Computed values

- NaScO₂ in P6₃/mmc: MACE-MPA-0 (machine-learned potential) volume per atom 12 Å³/atom; vs measured: NaScO2 (R-3m): volume 11.77 Å³/atom (diffraction)